Calculated properties

| Formula | Space group | Case | Functional | Remark | Result | experimental value |
|---|---|---|---|---|---|---|
| NbZrHfN3 | Imm2 | - | PET-MAD-S 1.6 (machine-learned potential) | - | Voigt–Reuss–Hill shear modulus 98.80 GPa; VRH Young's modulus 259.4 GPa; isotropic Poisson ratio (VRH) 0.313; polycrystalline longitudinal sound velocity 6.118 km s⁻¹; S-wave velocity of the polycrystalline material 3.193 km s⁻¹; Debye temperature derived from elastic moduli 470.4 K | - |
| Al2SeS | - | Se-site As (AsSe) in a sheet, 1 of 9 replaced | DFT (PBE) | doubtful | ionisation energy 5.73 eV | - |
| ZnSiSb2 | R3m | Sn substituting for Si, 1 in 13 | DFT (r2SCAN) | - | mean density of states in a window of roughly ±0.4 eV centred on E_F 0.182 states/eV per atom | - |
| MoTaS3Se | P3m1 | S-site As (AsS) (site 2 of 3), x_As = 8.33% | DFT (LDA) | doubtful | mean density of states in a window of roughly ±0.4 eV centred on E_F 0.452 states/eV per atom | - |
| alpha-molybdic anhydride | Pnma | nanosheet, 2 monolayers | rev-vdW-DF2 | - | electron affinity (EA) 6.99 eV | MoO3 (Pnma): electron affinity = 6.4 eV |
| GaIn2SbAs2 | P3m1 | neutral native In interstitial (In(i)), 24-atom simulation cell | DFT (PBE) | - | maximum atomic displacement in the host lattice 2.500 angstrom | - |
| alpha-elemental boron(0001) surface | - | 12.5 Å slab | DFT (PBEsol) | - | specific surface energy 3.65 J/m² | - |
| InCsI2 | P-3m1 | - | DFT (PBE) | - | ΔH_f -1.10 eV atom⁻¹ | - |
| Zr2CSn MAX phase | - | - | LAK | - | mean density of states in a window of roughly ±0.4 eV centred on E_F 0.354 states/eV per atom | - |
| hafnium tritelluride | - | nanosheet | DFT (PBE) | - | electron work function 4.99 eV | - |
| rhombohedral Bi2Se3 | R-3m | - | PBE+D3(BJ) | - | volume per atom 28.1 A^3/atom | volume = 28.38 Å³/atom (diffraction) |
| AlInGaN3(100) surface | C2/m | 7.5 Å slab | DFT (r2SCAN) | doubtful: it includes the strain energy of another functional's geometry | specific surface energy 2.31 J/m² | - |
| GaBP2 | Pmc21 | - | DFT (r2SCAN) | - | incompressibility 118 GPa | - |
| tungsten monophosphide(10-10) surface | P63mc | 10.4 Å slab | DFT (PBEsol) | - | specific surface energy -0.12 J/m² | - |
| BiRbO3 | Pm-3m | - | DFT (PBEsol) | - | isotropic Poisson ratio (VRH) 0.184; polycrystalline longitudinal sound velocity 5.018 km s⁻¹; S-wave velocity of the polycrystalline material 3.123 km s⁻¹; Debye temperature derived from elastic moduli 411.3 K | - |
| A15 CoV3 | - | Co-site Fe (Fe(Co)), 1 of 8 replaced | DFT (PBEsol) | - | substitutional energy -0.02 eV | - |
| Ga4Se3S | P3m1 | - | HSE06@PBE | - | computed widest gap in the density of states around E_F 1.677 eV; computed highest occupied to lowest unoccupied eigenvalue gap 1.677 eV | - |
| BaPtAs | P213 | (001) surface, 10.1 Å film | BLYP | - | electron work function 2.58 eV | - |
| InScN2 | R-3m | neutral In-on-Sc antisite (InSc), 28-atom simulation cell | DFT (PBE) | - | average outward movement of the atoms coordinating the defect site 0.046 angstrom; maximum atomic displacement in the host lattice 0.052 angstrom | - |
| Sn2Ag(110) surface | I4/mmm | 9.1 Å slab | DFT (PBEsol) | - | average nearest-neighbor distance 2.878 angstrom; separation of the film's two opposite outermost atomic planes 6.938 angstrom; shortest interatomic distance d_min 2.843 angstrom | - |
| Au2Cu(001) surface | C2/c | 9.1 Å slab | DFT (LDA) | - | electron work function 5.51 eV | - |
| alpha-CTa2 | - | neutral vacant Ta site (VTa), 27-atom simulation cell | DFT (PBEsol) | - | mean density of states in a window of roughly ±0.4 eV centred on E_F 0.442 states/eV per atom | - |
| Sc2InBN4(010) surface | Cm | 5.2 Å slab | HSEsol | doubtful: the cells may differ in a second way, such as a distortion that only some of them made, so their differences needn't come from the stated change | computed E_gap 1.56 eV | - |
| AlInCdO4(11-20) surface | R3m | 5.0 Å slab | MACE-MPA-0+D3(BJ) (machine-learned potential) | - | specific surface energy 1.21 J/m² | - |